Simulation summary

formula & space group & case & measured & functional & remark & result \\
\hline
MgLa$_2$GeO$_6$ & No. 148 & (0001) in-plane biaxial strain of -2% & - & r2SCAN meta-GGA & doubtful & directional harmonic mean hole mass ⟨1/m$_h$*⟩⁻¹ 1.699 mₑ \\
BaSrAgSb & F-43m & - & - & r2SCAN+rVV10 & - & directional harmonic mean hole mass ⟨1/m$_h$*⟩⁻¹ 0.186 mₑ; median optical transition energy 1.092 eV \\
POF & P21 & +1.2% uniaxial strain along [001] & - & GLLB-SC & - & directional harmonic mean hole mass ⟨1/m$_h$*⟩⁻¹ 1.432 mₑ \\
C$_{10}$H$_8$N$_6$ & No. 4 & external pressure of 1 GPa & - & HISS & doubtful & directional harmonic mean hole mass ⟨1/m$_h$*⟩⁻¹ 8.996 mₑ \\
ordered Sb$_2$S$_{1.5}$Se$_{1.5}$ & - & two-dimensional crystal & - & r2SCAN meta-GGA & - & directional harmonic mean hole mass ⟨1/m$_h$*⟩⁻¹ 0.350 mₑ \\
C6H5FN2O2 & P21/c & - & - & HSE06+D3 & doubtful & directional harmonic mean hole mass ⟨1/m$_h$*⟩⁻¹ 2.121 mₑ \\
Mg$_4$Nb$_2$S$_9$ & No. 176 & - & - & r2SCAN meta-GGA & - & directional harmonic mean hole mass ⟨1/m$_h$*⟩⁻¹ 0.622 mₑ \\
R-Nb2O5 & C2/m & -1.5% biaxial strain in the (100) plane & - & r2SCAN+rVV10 & - & directional harmonic mean hole mass ⟨1/m$_h$*⟩⁻¹ 1.875 mₑ; ΔE vs. the undeformed cell 4.985 meV/atom; average of the two in-plane principal stresses (tension taken as positive) -3.987 GPa \\
C$_{20}$H$_{12}$F$_2$N$_4$O$_4$ & No. 9 & - & - & r2SCAN+D3(BJ) & doubtful: the cells may differ in a second way, such as a distortion that only some of them made, so their differences needn't come from the stated change & directional harmonic mean hole mass ⟨1/m$_h$*⟩⁻¹ 8.102 mₑ \\
ordered Zn$_{0.4}$Cd$_{0.6}$Se$_{0.1}$S$_{0.1}$Te$_{0.8}$ & No. 1 & - & - & DFT (PBEsol) & - & directional harmonic mean hole mass ⟨1/m$_h$*⟩⁻¹ 0.160 mₑ \\
C8H6I4 & P-1 & - & - & rVV10 & - & directional harmonic mean hole mass ⟨1/m$_h$*⟩⁻¹ 1.106 mₑ; Hill-averaged shear modulus G$_H$ 5.35 GPa; Hill Young's modulus E$_H$ 14.28 GPa; ν$_H$ 0.333 \\
K$_5$AgO$_2$Po & No. 123 & - & - & WC & - & directional harmonic mean hole mass ⟨1/m$_h$*⟩⁻¹ 1.382 mₑ; Hill-averaged shear modulus G$_H$ 11.61 GPa; Hill Young's modulus E$_H$ 30.27 GPa; C$_{11}$ 46.13 GPa; C$_{12}$ 10.58 GPa \\
hexagonal La2O3 & P-3m1 & - & - & HSE06 hybrid DFT & doubtful & directional harmonic mean hole mass ⟨1/m$_h$*⟩⁻¹ 1.616 mₑ \\
BeNaAgSiSe$_4$ & No. 5 & - & - & DFT (PBEsol) & - & directional harmonic mean hole mass ⟨1/m$_h$*⟩⁻¹ 1.605 mₑ; total energy with respect to the I$\bar{4}$ configuration with 100% unlike-atom pairs 30.32 meV/atom \\
moissanite-6H (carborundum) & - & strained +1.8% in shear between [11$\bar{2}$0] and [1$\bar{1}$00] & unstrained SiC (6H, P63mc): hole mass 1 m_e & DFT (PBEsol) & - & directional harmonic mean hole mass ⟨1/m$_h$*⟩⁻¹ 0.694 mₑ; ΔE vs. the undeformed cell 1.988 meV/atom; τ$_{shear}$ 3.385 GPa \\
LuCuO$_3$ & No. 57 & strained +1.5% in shear between [010] and [001] & - & DFT (PBEsol) & - & directional harmonic mean hole mass ⟨1/m$_h$*⟩⁻¹ 1.109 mₑ; median optical transition energy 2.313 eV; ΔE vs. the undeformed cell 0.528 meV/atom; τ$_{shear}$ 0.954 GPa \\
K$_3$Tl$_3$H$_4$F$_2$ & No. 5 & at the lattice parameters of Cs$_3$K$_3$H$_4$F$_2$ & - & BEEF-vdW & doubtful & directional harmonic mean hole mass ⟨1/m$_h$*⟩⁻¹ 0.687 mₑ \\
Hg3Be2S5 & R3m & -3% uniaxial strain along [0001] & - & DFT (PBEsol) & - & directional harmonic mean hole mass ⟨1/m$_h$*⟩⁻¹ 0.183 mₑ; ΔE vs. the undeformed cell 6.603 meV/atom; uniaxial stress σ (positive in tension) -3.287 GPa \\
ordered NbCoSi$_{0.5}$Ge$_{0.5}$ & No. 115 & - & - & WC & doubtful & directional harmonic mean hole mass ⟨1/m$_h$*⟩⁻¹ 0.560 mₑ \\
CO$_2$ (carbon dioxide) & No. 205 & external pressure of 1.5 GPa & - & TASK & doubtful & directional harmonic mean hole mass ⟨1/m$_h$*⟩⁻¹ 4.721 mₑ \\
ordered In$_{0.6}$Al$_{0.4}$P$_{0.2}$Sb$_{0.8}$ & No. 5 & (001) in-plane biaxial strain of +1.5% & - & WC & doubtful: the gap is so narrow that the bands may be inverted & directional harmonic mean hole mass ⟨1/m$_h$*⟩⁻¹ 0.056 mₑ \\
Ca$_2$CdSeO$_6$ & No. 225 & - & - & BEEF-vdW & - & directional harmonic mean hole mass ⟨1/m$_h$*⟩⁻¹ 1.318 mₑ \\
dinickel orthosilicate spinel & - & external pressure of 20 GPa & Ni2SiO4 (Pnma) at ambient pressure: ordered moment 2.03 μB (for Ni, 2 K, neutron powder diffraction) & DFT (PBEsol) & - & directional harmonic mean hole mass ⟨1/m$_h$*⟩⁻¹ 1.436 mₑ; largest local magnetic moment (spin contribution) 1.539 μB \\
Ba$_5$Sb$_2$OTe & No. 123 & - & - & r2SCAN meta-GGA & - & directional harmonic mean hole mass ⟨1/m$_h$*⟩⁻¹ 0.282 mₑ \\
Pb$_2$OPo & No. 129 & - & - & BEEF-vdW & - & directional harmonic mean hole mass ⟨1/m$_h$*⟩⁻¹ 0.239 mₑ \\
TlCaSbCl$_6$ & No. 149 & at the lattice parameters of CsCaSbCl$_6$ & - & TASK & doubtful & directional harmonic mean hole mass ⟨1/m$_h$*⟩⁻¹ 3.869 mₑ \\
C$_7$H$_4$I$_2$O & No. 4 & - & - & rVV10 & - & directional harmonic mean hole mass ⟨1/m$_h$*⟩⁻¹ 0.985 mₑ \\
C$_8$H$_4$Cr$_2$Se$_8$P$_2$ & No. 64 & - & - & LDA+U & - & directional harmonic mean hole mass ⟨1/m$_h$*⟩⁻¹ 0.766 mₑ \\
C$_{20}$H$_8$S$_2$ & No. 14 & - & - & r2SCAN+D3(BJ) & doubtful & directional harmonic mean hole mass ⟨1/m$_h$*⟩⁻¹ 2.788 mₑ \\
ordered IrSnSe$_{0.5}$S$_{0.5}$ & No. 7 & - & - & r2SCAN+rVV10+SOC & - & directional harmonic mean hole mass ⟨1/m$_h$*⟩⁻¹ 0.279 mₑ \\
TlVF8 & Amm2 & - & - & WC & - & directional harmonic mean hole mass ⟨1/m$_h$*⟩⁻¹ 0.958 mₑ \\
rutile SnO2 & P42/mnm & -2.25% biaxial strain in the (100) plane, other dimensions held & - & r2SCAN meta-GGA & - & directional harmonic mean hole mass ⟨1/m$_h$*⟩⁻¹ 1.463 mₑ; ΔE vs. the undeformed cell 20.95 meV/atom; average of the two in-plane principal stresses (tension taken as positive) -11.99 GPa \\